Calculated properties

orthorhombic MgCoO<sub>2</sub> (Pmmm) was studied in rigid-ion Morse (force field), where its mean atomic volume equals 9.5 Å³ per atom. Within r2SCAN, tetragonal In<sub>2</sub>CoNi<sub>9</sub> (P4/mmm) is found to have a mean atomic volume of 12.0 Å³ per atom. tetragonal K<sub>3</sub>Na<sub>2</sub>AuO<sub>2</sub>Te (P-4m2) was studied in TM, where its mean atomic volume equals 26.4 Å³ per atom. Within PET-OMAD-S (machine-learned potential), orthorhombic Au<sub>3</sub>PSe<sub>4</sub> (Pmn2<sub>1</sub>) is found to have a mean atomic volume of 23.3 Å³ per atom. When Cr2B3 (Cmcm) is measured, the volume is 8.10 Å³/atom (diffraction). Within PBEsol, Cr2B3 (Cmcm) is found to have a mean atomic volume of 7.6 Å³ per atom. trigonal MoMnGaC (P-3m1) was studied in PET-OMat-S (machine-learned potential), where its mean atomic volume equals 12.3 Å³ per atom. In the lab, unstrained LiO (P63/mmc) shows a volume of 8.47 Å³/atom (diffraction). hexagonal LiO (P6<sub>3</sub>/mmc) (+1.5% uniaxial strain along [1-100]) was studied in PBEsol, where its mean atomic volume equals 8.1 Å³ per atom. Within MEAM (force field), orthorhombic CoCu (Amm2) is found to have a mean atomic volume of 11.5 Å³ per atom. Within r2SCAN, tetragonal Y<sub>4</sub>Hf<sub>3</sub> (I4/mmm) (+2% biaxial strain in the (001) plane) is found to have a mean atomic volume of 28.1 Å³ per atom. Within r2SCAN, Ba2MnWO6 (Fm-3m) (at 10 GPa) is found to have a mean atomic volume of 13.0 Å³ per atom. Within mBEEF, orthorhombic Y<sub>4</sub>Sb<sub>3</sub>Se (Pmm2) is found to have a mean atomic volume of 29.4 Å³ per atom. Within r2SCAN, Hg3GeO4 (P1) is found to have a mean atomic volume of 18.2 Å³ per atom. trigonal LiHf<sub>2</sub>Cl<sub>6</sub> (P-31m) was studied in PET-OMat-S (machine-learned potential), where its mean atomic volume equals 22.0 Å³ per atom. Within optPBE-vdW, Sc2AlNbO7 (C2/m) (C2/m order with 100% unlike pairs) is found to have a mean atomic volume of 13.4 Å³ per atom. Within PBEsol, Cs2CrClBr5 (I4mm) (spins alternating (001) planes) is found to have a mean atomic volume of 31.6 Å³ per atom. tetragonal Pb<sub>6</sub>CdS<sub>7</sub> (I4/mmm) was studied in r2SCAN, where its mean atomic volume equals 26.0 Å³ per atom. hexagonal Ga<sub>2</sub>TeSe (P-6m2) was studied in HSE06+D3, where its mean atomic volume equals 28.0 Å³ per atom. Measurements on C6H15N3O7 (P21) find a volume of 8.83 Å³/atom (293 K, diffraction). Within PET-OMat-S+D3(BJ) (machine-learned potential), monoclinic C<sub>6</sub>H<sub>15</sub>N<sub>3</sub>O<sub>7</sub> (P2<sub>1</sub>) is found to have a mean atomic volume of 8.6 Å³ per atom. Within r2SCAN, Hf6GaN (R-3) is found to have a mean atomic volume of 18.9 Å³ per atom. Within rev-vdW-DF2, monoclinic SnCd<sub>7</sub>Se<sub>4</sub>Te<sub>4</sub> (Pm) is found to have a mean atomic volume of 26.1 Å³ per atom. Within r2SCAN, tetragonal Hf<sub>4</sub>Fe<sub>3</sub>Pt (P4/mmm) is found to have a mean atomic volume of 15.9 Å³ per atom. orthorhombic HfZrNi<sub>4</sub>Si<sub>4</sub> (Cmmm) was studied in PBEsol, where its mean atomic volume equals 13.3 Å³ per atom. Within PBEsol, cubic Co<sub>5</sub>NiSe<sub>8</sub> (F-43m) is found to have a mean atomic volume of 16.3 Å³ per atom. monoclinic Hf<sub>2</sub>Te (C2/m) (+2% biaxial strain in the (001) plane) was studied in HSE06, where its mean atomic volume equals 24.7 Å³ per atom.